Computed values

PBEsol gives a neutral Pd vacancy in Pd in Fm-3m (27-atom cell, from the pure elements) an E_form of 1.5 eV. Measurements on Pd (Fm-3m) find a vacancy formation energy of 1.85 eV (by positron annihilation).
PBE predicts that Ga substituting for Si (site 1 of 3) in Si3GeO8 in P1 (1 in 6) has a calculated width of the largest electronic gap close to EF of 4.382 eV and a calculated occupied-unoccupied gap of 0.000 eV.